[r²SCAN+SOC] LaZnAl₂Si (Fmm2): electronic density of states near the Fermi level (within about 0.4 eV) = 0.430 states/eV per atom
[DFT-PBEsol] In₂Al₅As₄P₃ (R3m), under biaxial strain of -1% in the (0001) plane: lowest optical phonon frequency at Γ (imaginary shown as negative) = 32.42 1/cm
[DFT-PBEsol] beta-Y₂Si₂O₇, (100) in-plane biaxial strain of +1.5%, no out-of-plane cell relaxation: elastic strain energy = 5.306 meV atom⁻¹, mean in-plane stress (negative in compression) = 4.280 GPa
[PET-OMAD-S (machine-learned potential)] Ba₂AuAs (R3m) (remark: without LO-TO splitting): top zone-centre optical mode = 136 1/cm
[r²SCAN+D3(BJ)-ATM] K₂OsO₂Br₂Cl₂ (Fmmm) (remark: doubtful): CBM effective mass = 5.66 m0
[DFT-r2SCAN] V4NiGa (Cmmm): formation energy from the elements = -0.09 eV atom⁻¹
[r²SCAN+D3(BJ)] MgTe (R3̄m): V/N = 32.8 A^3/atom [experimental value: MgTe (P63mc): volume 32.42 Å³/atom (diffraction)]
[vdW-DF3-opt2] 2H delafossite AgAlO₂: computed energy band gap = 1.50 eV [experimental value: AgAlO2 (orthorhombic β, Pna21): band gap 2.95 eV]
[DFT-HSE06] Ga₄P₃As (Pmm2): V/N = 20.9 A^3/atom
[r²SCAN+D3(BJ)] CaLaPd₂As₂ (P3̄m1): formation energy from the elements = -1.26 eV atom⁻¹
[DFT-HSE06] Ti4Ir3PtGe4 (P-43m): electronic density of states near the Fermi level (within about 0.4 eV) = 0.814 states/eV per atom
[DFT-HSE06] MgHgZn₃Te₅ (R3m): computed minimum direct band gap = 1.307 eV
[PET-OMat-S (machine-learned potential)] K₂Mg₂SbBi (P4mm): formation energy from the elements = -0.52 eV atom⁻¹
[HISS] HfWS₂Se₂ (C2/m), cell parameters taken from HfTiS₂Se₂: computed energy band gap = 0.00 eV
[DFT-HSE06] SrLa₂S₂F₄ (I4/mmm), under biaxial strain of +1% in the (001) plane: V/N = 18.3 A^3/atom
[DFT-HSE06] TiTaNbAl₅ (P4/mmm): formation energy from the elements = -0.40 eV atom⁻¹
[MACE-MPA-0 (machine-learned potential)] NaAg₄Br₅ (I4/mmm), under biaxial strain of +0.8% in the (001) plane: elastic strain energy = 0.436 meV atom⁻¹, mean in-plane stress (negative in compression) = 0.331 GPa
[r²SCAN+D3(BJ)] LaAuSe2 (C2/m), -3% biaxial strain in the (001) plane (remark: doubtful): low-frequency dielectric constant = 14.7
[MACE-MPA-0 (machine-learned potential)] HfTi₄Mn (C2/m), (001) in-plane biaxial strain of -3.6%, no out-of-plane cell relaxation: lowest optical phonon frequency at Γ (imaginary shown as negative) = 101.7 1/cm
[PET-OMat-S (machine-learned potential)] Ti₆CN₅ (R32): lowest optical phonon frequency at Γ (imaginary shown as negative) = 213.0 1/cm
[PBEsol+DMFT] TaNiP (P6̄m2), cell parameters taken from HfNiP: computed energy band gap = 0.00 eV
[DFT-PBEsol] SrYIn4 (I-4m2): electronic density of states near the Fermi level (within about 0.2 eV) = 0.624 states/eV per atom
[PET-OMAD-S (machine-learned potential)] CuAlTe2 (R3m), +3% uniaxial strain along [1-100]: elastic strain energy = 4.298 meV atom⁻¹, uniaxial normal stress (compression negative) = 1.731 GPa
[DFT-PBEsol] SnSi₆C (Pm), (100) in-plane biaxial strain of -2.25%, no out-of-plane cell relaxation (remark: without LO-TO splitting): top zone-centre optical mode = 760 1/cm
[revTPSS] L10 VIr (P4/mmm), -0.5% biaxial strain in the (100) plane: V/N = 13.4 A^3/atom [experimental value: unstrained VIr (P4/mmm): volume 14.00 Å³/atom (diffraction)]
[DFT-PBEsol] KYS₂ (R3̄m), under biaxial strain of -1% in the (112̄0) plane: V/N = 24.7 A^3/atom [experimental value: unstrained KYS2 (R-3m): volume 25.54 Å³/atom (293 K, diffraction)]
[PET-OMat-S (machine-learned potential)] MnFeAuAl3 (I4/mmm) (remark: doubtful: it relaxed to a cell whose proportions differ from the given one's by over 8%; without LO-TO splitting): top zone-centre optical mode = 358 1/cm
[MACE-MPA-0 (machine-learned potential)] Mo₃Rh₂Pt (P6̄m2) (remark: without LO-TO splitting): top zone-centre optical mode = 190 1/cm
[rSCAN] AuPbSb (F4̄3m): computed energy band gap = 0.00 eV
[AK13] KLi₂SbS₄ (I4̄2m): CBM effective mass = 1.58 m0
[DFT-PBEsol] AgF₂ (P2₁/c), under biaxial strain of +1% in the (001) plane: lowest optical phonon frequency at Γ (imaginary shown as negative) = 54.64 1/cm
[DFT-PBEsol] Al3NAs2 (I-4m2), +4.5% biaxial strain in the (001) plane (remark: without LO-TO splitting): top zone-centre optical mode = 445 1/cm